Computed values

We ran SevenNet-l3i5 (machine-learned potential) on Mo4Mn5CrFe2 in C2/m and found that its volume is 12.4 Å³ per atom.
We ran DFT (r2SCAN) on MgHg2S3 in Cm (Cm order) and found that its volume is 24.9 Å³ per atom.
When Cd$_{2}$HgZnSe$_{4}$ in Amm2 is calculated with DFT (r2SCAN), the volume is 27.4 Å³ per atom.
When Ba$_{2}$Cu$_{4}$Sn$_{3}$Bi in P$\bar{4}$m2 is calculated with DFT (LDA), the volume is 22.6 Å³ per atom.
When Re$_{2}$GaC in P6$_{3}$/mmc is calculated with CHGNet 0.3.0 (machine-learned potential), the volume is 12.7 Å³ per atom.
We ran EAM (force field) on CoW in Pm$\bar{3}$m (remark: not the ground state) and found that its volume is 13.8 Å³ per atom.
We ran DFT-PBEsol on plutonium(III) oxysulfide in P$\bar{3}$m1 (+1.6% [0001] uniaxial strain) and found that its volume is 16.6 Å³ per atom. Experiment gives unstrained Pu2O2S (P-3m1) a volume of 18.13 Å³/atom (diffraction).
We ran rVV10 on C8H10N2O3 in Cc (at 8 GPa) (remark: doubtful: the cell isn't fully relaxed) and found that its volume is 7.1 Å³ per atom. Experiment gives C8H10N2O3 (Cc) at ambient pressure a volume of 10.17 Å³/atom (223 K, diffraction).
We ran MACE-MPA-0 (machine-learned potential) on Y4BiSb3 in Cmmm and found that its volume is 30.5 Å³ per atom.
We ran DFT-PBEsol on YLuCu$_{4}$O$_{8}$ in I$\bar{4}$ and found that its volume is 10.6 Å³ per atom.
We ran PET-MAD-S 1.6 (machine-learned potential) on Pb$_{2}$CdSnS$_{4}$ in Cmmm and found that its volume is 24.7 Å³ per atom.
We ran rVV10 on C$_{6}$H$_{6}$ClNO in P2$_{1}$ and found that its volume is 10.0 Å³ per atom.
We ran SevenNet-0 (machine-learned potential) on ZnHgSb in P6$_{3}$mc and found that its volume is 25.7 Å³ per atom.
When ScGe$_{3}$O$_{6}$H$_{3}$ in R3m (at a pressure of 6 GPa) is calculated with DFT-PBEsol, the volume is 11.6 Å³ per atom.
When La$_{2}$Li$_{3}$AlSn$_{4}$ in P$\bar{4}$m2 is calculated with PET-OMAD-S (machine-learned potential), the volume is 22.6 Å³ per atom.
We ran rev-vdW-DF2 on niobium trisulfide-I in P$\bar{1}$ and found that its volume is 19.0 Å³ per atom.
We ran hybrid DFT (HSE06) on VAg6In in P4/mmm (remark: not the ground state) and found that its volume is 18.3 Å³ per atom.
We ran hybrid DFT (HSE06) on TaP in I41md (+1% uniaxial strain along [001]) and found that its volume is 15.7 Å³ per atom.
We ran DFT (r2SCAN) on Cs$_{2}$PdCdBr$_{6}$ in I4/mmm and found that its volume is 33.9 Å³ per atom.
When BaTiV$_{2}$O$_{8}$ in P$\bar{3}$m1 is calculated with CHGNet 0.3.0 (machine-learned potential), the volume is 16.5 Å³ per atom.
When HfIr$_{5}$Al$_{4}$ in P4/mmm (+2.25% [001] uniaxial strain) is calculated with DFT-PBEsol, the volume is 14.2 Å³ per atom.
We ran HSE06+D3 on TiZr3S4Se4 in P3m1 (+1% uniaxial strain along [1-100]) and found that its volume is 23.7 Å³ per atom.
When Tl2FeFCl3 in Immm is calculated with hybrid DFT (HSE06) (remark: not the ground state), the volume is 25.1 Å³ per atom.
We ran DFT (r2SCAN) on Nb7Ni in Im-3m and found that its volume is 17.0 Å³ per atom.
When LaAuCuGa$_{2}$ in P4/nmm ((001) in-plane biaxial strain of +0.5%) is calculated with DFT-PBEsol, the volume is 19.0 Å³ per atom.
When Fe$_{7}$Ni$_{2}$ in P$\bar{3}$m1 ((0001) in-plane biaxial strain of +3.6%) is calculated with DFT-PBEsol, the volume is 11.7 Å³ per atom.
When Ba7Bi3N2 in I4/mmm is calculated with PET-MAD-S 1.6 (machine-learned potential), the volume is 36.2 Å³ per atom.
When ZrRuCoGa in F$\bar{4}$3m is calculated with DFT (r2SCAN), the volume is 14.5 Å³ per atom.
We ran DFT (r2SCAN) on InGaN$_{2}$ in P3m1 and found that its volume is 13.5 Å³ per atom.
We ran PET-OMAD-S+D3(BJ) (machine-learned potential) on CdGaAlSe$_{2}$TeS in P1 and found that its volume is 24.8 Å³ per atom.
When Pb$_{3}$ZnSSe$_{3}$ in Cm is calculated with MACE-MPA-0 (machine-learned potential), the volume is 29.1 Å³ per atom.
We ran hybrid DFT (HSE06) on Na$_{4}$LiI$_{5}$ in R$\bar{3}$m ((11$\bar{2}$0) in-plane biaxial strain of -1%) and found that its volume is 32.3 Å³ per atom.